We ran HSE06@PBE on a (11-20)-oriented CuPt-ordered In0.5Ga0.5P surface (#160) (6.1 Å slab) and found that its ionization potential (IP) is 5.71 eV.

When SiO2 (#33) is calculated with non-SCC DFTB (tight binding), the atomic volume is 13.9 Å^3/atom. Experimentally, SiO2 (P3221) has a volume of 12.54 Å³/atom (diffraction).

When Ti substituting for V in TaVO5 (Pnma) (1 in 4) is calculated with r2SCAN, the lattice parameter along the a axis is 11.98 Å, the b-axis length is 5.577 Å, the c is 7.018 Å, the mean distance between the dopant and its 4 nearest neighbours is 1.801 Å and the relative variation of the volume per atom is 1.358 %.

We ran PBEsol on Ni4PtMnFe2 (#25) and found that its atomic volume is 11.5 Å^3/atom.

We ran r2SCAN+D3(BJ) on a 2D form of SnSSe (#156) (thickness of 4 layers) (remark: doubtful) and found that its electron affinity is 5.58 eV.

We ran HSE06@PBE on a 2D form of BiSbSeTe2 (#160) (thickness of 3 layers) and found that its theoretical band gap is 0.49 eV.

We ran Stillinger-Weber (force field) on Cd4SSeTe2 (Cm) and found that its atomic volume is 29.9 Å^3/atom.

When a sheet of 1T-HfSe2 (P-3m1) (2 layers) is calculated with PBE+D3(BJ), the ionization potential (IP) is 5.44 eV.

We ran PBE on Al2GaInAs2Sb2 (#42) and found that its theoretical density is 4.659 g cm⁻³, its average nearest-neighbor distance ⟨d_NN⟩ is 2.583 Å, its lattice parameter along the a axis is 8.593 Å, its b-axis length is 8.637 Å, its c is 12.14 Å and its average bond length from Ga to its 4 closest atoms is 2.590 Å.

We ran PBEsol on GeSi5 (P3m1) and found that its atomic volume is 20.6 Å^3/atom.

We ran PBE+D3(BJ) on a 2D form of Hf3S4Se2 (#12) (1 ML) and found that its average nearest-neighbor distance ⟨d_NN⟩ is 2.566 Å, its thickness d from the bottommost to the topmost atom is 3.263 Å, its lattice parameter along the a axis is 3.658 Å and its b-axis length is 18.98 Å.

We ran PBEsol on a (100)-oriented Hf2LaKO6 surface (#121) (8.5 Å slab) and found that its electron affinity is 2.28 eV.

When a sheet of rucklidgeite (PbBi2Te4) (R-3m) (1 layer) is calculated with r2SCAN+rVV10, the average nearest-neighbor distance ⟨d_NN⟩ is 3.130 Å, the thickness d from the bottommost to the topmost atom is 11.37 Å and the lattice parameter along the a axis is 4.429 Å.

We ran PBE on a substitutional zirconium impurity at the titanium site (Zr_Ti) in TaTiSi4 (#13) (doped with 16.7% zirconium) and found that its density of states within about 0.4 eV of the Fermi energy is 0.273 states/eV per atom.

We ran SevenNet-l3i5+D3(BJ) (machine-learned potential) on the neutral tellurium vacancy (V_Te) (site 1 of 6) in ordered Sb2Se1.5Te1.5 (#6) (40-atom simulation cell, with respect to the elemental phases) and found that its E_f is 1.33 eV.

We ran LDA on the (100) surface of Pt2GeSi (Pmn21) (7.3 Å film) (remark: doubtful: it includes the strain energy of another functional's geometry) and found that its γ_surf is 1.63 J m⁻².